Computed values

| Formula | Symmetry | Case | Method | Mean atomic volume [Å3/atom] | experimental value |
|---|---|---|---|---|---|
| monoclinic calcium gold antimonide Ca4AuSb3 | Cc | - | r2SCAN meta-GGA | 29.0 | - |
| monoclinic intermetallic CaMg3Nb5 | Cm | - | r2SCAN meta-GGA | 21.8 | - |
| FePtTe3 | Pc | - | r2SCAN meta-GGA | 27.8 | - |
| rhombohedral intermetallic Hf2Ta4VW6 | R-3m | - | r2SCAN meta-GGA | 17.7 | - |
| cubic niobium aluminum carbide Nb3Al2C | P4_132 | - | r2SCAN meta-GGA | 14.9 | - |
| Sc2HfSi | C2/m | - | r2SCAN meta-GGA | 21.2 | - |
| MgZnBeS3 | Pna21 | - | r²SCAN+rVV10 | 18.5 | - |
| cubic Laves phase lanthanum dialuminide | Fd-3m | - | r2SCAN meta-GGA | 22.4 | - |
| triclinic rubidium holmium technetium germanide Rb4Ho4TcGe | P-1 | - | r2SCAN meta-GGA | 69.2 | - |
| monoclinic Sb2SiSe5 | P2_1/m | - | r²SCAN+rVV10 | 27.9 | - |
| monoclinic scandium tungsten nitride Sc3WN5 | C2/c | - | r2SCAN meta-GGA | 11.7 | - |
| cubic potassium hexachloromanganate(IV) | Fm-3m | - | HSE06 hybrid DFT | 26.5 | volume 24.92 Å³/atom (diffraction) |
| trigonal intermetallic VCr3Al2 | P-3m1 | - | r2SCAN meta-GGA | 14.0 | - |
| monoclinic intermetallic Ta3W4 | C2/m | no spin | r2SCAN meta-GGA | 16.6 | - |
| rhombohedral magnesium titanium oxide Mg2Ti3O8 | R-3m | - | HSE06 hybrid DFT | 11.6 | - |
| tetragonal intermetallic YFe8Co4 | I4/mmm | - | r2SCAN meta-GGA | 12.9 | - |
| Ti2TaVN6 | P4mm | - | r2SCAN meta-GGA | 14.2 | - |
| orthorhombic copper zinc tin oxide Cu2ZnSnO4 | Pbcn | - | r²SCAN+rVV10 | 12.2 | - |
| triclinic ordered W0.5Mo0.5N2 | P1 | - | r2SCAN meta-GGA | 15.3 | - |
| triclinic RuO2(NO2)(NO3) | P-1 | - | r²SCAN+rVV10 | 13.0 | - |
| tetragonal manganese chromium oxide Mn2CrO6 | P4_2/mnm | - | r2SCAN meta-GGA | 9.2 | - |
| cubic rubidium thorium iridium oxide Rb2ThIrO6 | Fm-3m | - | r2SCAN meta-GGA | 15.2 | - |
| Mo3Al4B2 | Cmcm | - | r2SCAN meta-GGA | 12.9 | - |
| triclinic magnesium palladium vanadium oxide MgPdV2O6 | P-1 | - | r²SCAN+U | 12.1 | - |
| orthorhombic magnesium neptunium ruthenium oxide MgNpRuO6 | Cmm2 | - | r2SCAN meta-GGA | 11.7 | - |
| orthorhombic copper carbide CuC5 | Cmcm | - | r²SCAN+rVV10 | 9.8 | - |
| cubic intermetallic CoNi3Al4 | Im-3m | - | r2SCAN meta-GGA | 11.7 | - |
| monoclinic chromium vanadium fluoride CrVF8 | P2_1/c | - | r²SCAN+U+rVV10 | 13.0 | - |
| monoclinic manganese iron boride MnFe3B8 | Pm | - | r2SCAN meta-GGA | 7.2 | - |
| monoclinic Mg3GeO5 | P2_1/m | - | r2SCAN meta-GGA | 10.3 | - |
| orthorhombic (H3O)Fe2O(AsF6)4F | Pmn2_1 | - | r²SCAN+U+rVV10 | 12.5 | - |
| tetragonal manganese orthogermanate | I-4 | - | r²SCAN+U | 14.3 | - |